First-principles data

Crystal & Symmetry & Theory & ΔH$_f$ [eV atom⁻¹] & measured \\
\hline
La2O & P4/mmm & DFT (r2SCAN) & -2.01 & - \\
Mg$_3$Pt$_{12}$In & P4/mmm & DFT (r2SCAN) & -0.58 & - \\
C15 TiFe2 & Fd-3m & DFT (r2SCAN) & -0.22 & TiFe2 (P63/mmc): formation enthalpy = -81.6 kJ/mol (298 K, solution calorimetry in liquid Al) \\
Cs$_2$Ti$_2$O$_5$ & C2/m & DFT (r2SCAN) & -2.90 & - \\
Ca$_5$In$_4$Sn & P4/mmm & DFT (r2SCAN) & -0.59 & - \\
ZrCu & Cm & DFT (r2SCAN) & -0.14 & - \\
Sc$_9$HfAl$_2$ & P4/mmm & DFT (r2SCAN) & -0.13 & - \\
MnAu$_5$Zn & P4/mmm & DFT (r2SCAN) & -0.17 & - \\
Li$_8$P$_2$S & Immm & DFT (r2SCAN) & -0.95 & - \\
YCu$_2$ & Imma & DFT (r2SCAN) & -0.24 & - \\
Sr$_2$H$_3$Cl & P$\bar{3}$m1 & DFT (r2SCAN) & -1.23 & - \\
VAuGa$_2$ & P4/mmm & DFT (r2SCAN) & -0.21 & - \\